Computed values

r2SCAN+D3(BJ)-ATM+SOC predicts that Ti3InN (titanium indium nitride) (Pm-3m) (under biaxial strain of +2% in the (001) plane, other dimensions fixed) has a total energy per atom referenced to zero strain of 10.32 meV per atom and a mean biaxial stress (tension positive) of 5.657 GPa. PET-MAD-S 1.6 (machine-learned potential) gives Pb2CdSn3S6 (lead cadmium tin sulfide) (C2/m) a min. optical phonon freq. at Γ (imag. as negative) of -47.70 cm⁻¹. PBEsol gives NiCoGe2Si2 (R3m) a near-Fermi-level density of states (DOS, window half-width ≈ 0.2 eV) of 0.222 states/eV per atom, a Voigt–Reuss–Hill shear modulus of 61.18 GPa, a Young's modulus E in the Hill approximation of 161.7 GPa, an elastic stiffness constant C11 of 242.7 GPa, an elastic stiffness constant C12 of 113.0 GPa and an elastic stiffness constant C13 of 101.4 GPa. r2SCAN gives Zn2Li2AsP (Cm) (+1.2% uniaxial strain parallel to [100]) a low-frequency dielectric constant of 20. PBEsol predicts that Y2Sb (yttrium antimonide) (P4/nmm) has an elastic stiffness constant C33 of 156.2 GPa, an elastic stiffness constant C44 of 34.74 GPa, an isotropically averaged Drude plasma energy of 2.987 eV, an in-plane Drude plasma frequency of 3.496 eV, an unscreened plasma frequency along c of 1.524 eV and a ⟨ρλ⟩ (orientational average) of 19.77 10⁻¹⁶ Ω m². LDA predicts that CuInGeS4 (I-4) has a volume of 21 Å3/atom. GAM gives YAlO3 (yttrium aluminum oxide) (P3m1) a ΘD (elastic) of 425.2 K. CAM-B3LYP gives Mn2Cd3SeTe4 (I-4m2) (remark: not the ground state) a volume of 33 Å3/atom. r2SCAN gives Sc4CS3 (I4/mmm) a lattice constant a of 5.091 Å, a unit cell dimension c of 10.26 Å, a theoretical density of 3.597 g/cm^3 and an avg. NN distance rNN of 2.429 Å. SevenNet-0 (machine-learned potential) predicts that the Rh-Sn compound RhSn2 (Fm-3m) has a bulk elastic modulus of 85 GPa. r2SCAN predicts that SbInF6 (R-3) (on the lattice of SbRhF6) (remark: without LO-TO splitting) has a highest optical phonon frequency at Γ of 541 cm⁻¹. SevenNet-0 (machine-learned potential) gives TiTaNbIr (F-43m) a min. optical phonon freq. at Γ (imag. as negative) of 91.88 cm⁻¹. r2SCAN gives Si4C3Ge (Pmm2) (pressurized to 12 GPa) (remark: without LO-TO splitting) a highest optical phonon frequency at Γ of 868 cm⁻¹. r2SCAN predicts that PdF4 (palladium fluoride) (Fdd2) has a lattice constant a of 9.160 Å, a b lattice parameter of 9.425 Å, a theoretical density of 4.845 g/cm^3, an avg. NN distance rNN of 1.884 Å, a minimum first-shell distance around Pd of 1.844 Å and a longest center-to-vertex distance in the Pd coordination polyhedron of 2.023 Å. Measurements on it find a = 9.24 Å (296 K, X-ray powder diffraction, on the paper's own axes). PBEsol gives BaPbS2 (barium lead sulfide) (R-3m) a low-frequency dielectric constant of 31. optPBE-vdW predicts that the Ti-Ru-Ir-Al compound TiRu2IrAl2 (Cmmm) has a min. optical phonon freq. at Γ (imag. as negative) of 111.9 cm⁻¹.